When a W substitutional on Mo (site 3 of 3) in GeMo5Nb6 [C2/m] (substitution level 1/10) is calculated with r2SCAN+rVV10+SOC, the substitutional energy is 0.29 eV. When C2La6N [C2/m] is calculated with vdW-DF-C09, the average DOS within approximately ±0.2 eV of the Fermi level is 0.762 states/eV per atom. Experiment gives undoped AgCl (Fm-3m) a band gap of 3.0 eV. We ran N12 on a Se substitutional on Cl (site 2 of 4) in AgCl [R3m] (substitution level 1/16) (remark: doubtful: the moment doesn't fit the electron count, so bands are partly filled on this k-mesh) and found that its calculated maximum bandgap in the neighbourhood of the Fermi energy is 1.197 eV and its calculated HOMO-LUMO energy gap ΔE_HL is 0.000 eV. We ran GGA-PBEsol on an O3U(100) slab [P212121] (film 13.0 angstroms in thickness) and found that its conduction band minimum below the vacuum level is 5.26 eV.